DFT results

Task: estimate the PET-OMAD-S (machine-learned potential) result for HfWTiC (space group No. 187).
Answer: formation energy from the elements -0.26 eV/atom

Task: estimate the MACE-MPA-0+D3(BJ) (machine-learned potential) result for ZnCSe₃ (space group No. 167).
Answer: formation energy from the elements 0.22 eV/atom

Q: What does revPBE give for NbWC (space group No. 31) (remark: doubtful: it includes the strain energy of another functional's geometry)?
A: The formation energy from the elements is -0.34 eV/atom.

Q: What does DFT (PBE) give for RuMo₃N₄ (space group No. 187) (remark: doubtful: it includes the strain energy of another functional's geometry)?
A: The formation energy from the elements is -0.06 eV/atom.

Q: What does DFT (PBEsol) give for Ba4SO3 (space group Pm-3m)?
A: The formation energy from the elements is -2.32 eV/atom.

Q: What does PET-OMat-S (machine-learned potential) give for TiTaC (space group No. 156)?
A: The formation energy from the elements is -0.64 eV/atom.

Task: estimate the PET-OMat-S (machine-learned potential) result for TiTaIr2 (space group P4/mmm).
Answer: formation energy from the elements -0.73 eV/atom

Task: estimate the DFT-LDA result for ZrNbCN (space group No. 109).
Answer: formation energy from the elements -1.28 eV/atom

Q: What does DFT (PBE) give for InAlNSb (space group P3m1)?
A: The formation energy from the elements is 0.03 eV/atom.

Q: What does PET-OMAD-S (machine-learned potential) give for Cu2Ge (space group P4/nmm)?
A: The formation energy from the elements is 0.01 eV/atom.

Task: estimate the AM05 result for ZnCu₂Ge (space group No. 225).
Answer: formation energy from the elements 0.07 eV/atom

Task: estimate the SevenNet-0 (machine-learned potential) result for beta-LiAl (space group No. 227).
Answer: formation energy from the elements -0.18 eV/atom
In the lab, it shows a formation enthalpy of -48.6 kJ/mol (experimental value quoted from Barin's thermochemical tables).

Q: What does DFT (PBEsol) give for Be₃HgS₄ (space group No. 215)?
A: The formation energy from the elements is -0.77 eV/atom.

Q: What does AM05 give for CdZn₂S₃ (space group No. 156)?
A: The formation energy from the elements is -0.62 eV/atom.

Q: What does r2SCAN meta-GGA give for ZrRuPtSi2 (space group I-4m2)?
A: The formation energy from the elements is -0.93 eV/atom.

Q: What does DFT (PBE) give for NbCo2Al (space group P4/mmm)?
A: The formation energy from the elements is -0.30 eV/atom.

Task: estimate the PBE+D3 result for zincblende ZnSe.
Answer: formation energy from the elements -0.70 eV/atom
When it is measured, the formation enthalpy is -163.2 kJ/mol (298 K).

Q: What does DFT (PBEsol) give for ScInN2 (space group R-3m)?
A: The formation energy from the elements is -0.94 eV/atom.

Task: estimate the PBEsol+D3(BJ) result for CaPb₂P₂ (space group No. 164) (remark: doubtful: it includes the strain energy of another functional's geometry).
Answer: formation energy from the elements -0.47 eV/atom

Q: What does DFT (PBEsol) give for NiCuRu (space group No. 156)?
A: The formation energy from the elements is 0.18 eV/atom.

Q: What does r2SCAN meta-GGA give for Ru₂Ti₃ (space group No. 139)?
A: The formation energy from the elements is -0.70 eV/atom.

Task: estimate the r2SCAN meta-GGA result for GaBP2 (space group P3m1).
Answer: formation energy from the elements -0.19 eV/atom

Q: What does DFT (PBEsol) give for pyrite-type FeSe₂?
A: The formation energy from the elements is -0.45 eV/atom.
Experiment gives FeSe2 (Pnnm) a formation enthalpy of -108.7 kJ/mol (298 K).

Task: estimate the DFT (PBEsol) result for Ni3Sn-type ZrNi₃.
Answer: formation energy from the elements -0.49 eV/atom

Task: estimate the DFT-LDA result for MgZnSe2 (space group P3m1).
Answer: formation energy from the elements -0.93 eV/atom

Task: estimate the SCAN result for ordered SnSb₀.₇₅As₀.₂₅ (space group No. 221) (remark: doubtful: it includes the strain energy of another functional's geometry).
Answer: formation energy from the elements 0.04 eV/atom

Q: What does DFT-LDA give for Pb2MgSe2Te (space group I4/mmm)?
A: The formation energy from the elements is -0.62 eV/atom.

Task: estimate the PET-OMAD-S (machine-learned potential) result for ordered Cs₀.₇₅K₀.₂₅Cl (space group No. 221).
Answer: formation energy from the elements -1.98 eV/atom

Q: What does DFT (PBEsol) give for SrPb₃Se₄ (space group No. 221)?
A: The formation energy from the elements is -0.92 eV/atom.

Q: What does optB88-vdW give for ilmenite-type ZnTiO₃ (space group No. 148)?
A: The formation energy from the elements is -2.77 eV/atom.
As measured, it has a formation enthalpy of -309.1 kcal/mol (298 K).

Task: estimate the DFT (PBE) result for HfVGe₂ (space group No. 123) (remark: not the ground state).
Answer: formation energy from the elements -0.14 eV/atom

Q: What does PBE+D3 give for BaCd₃O₄ (space group No. 221)?
A: The formation energy from the elements is -1.27 eV/atom.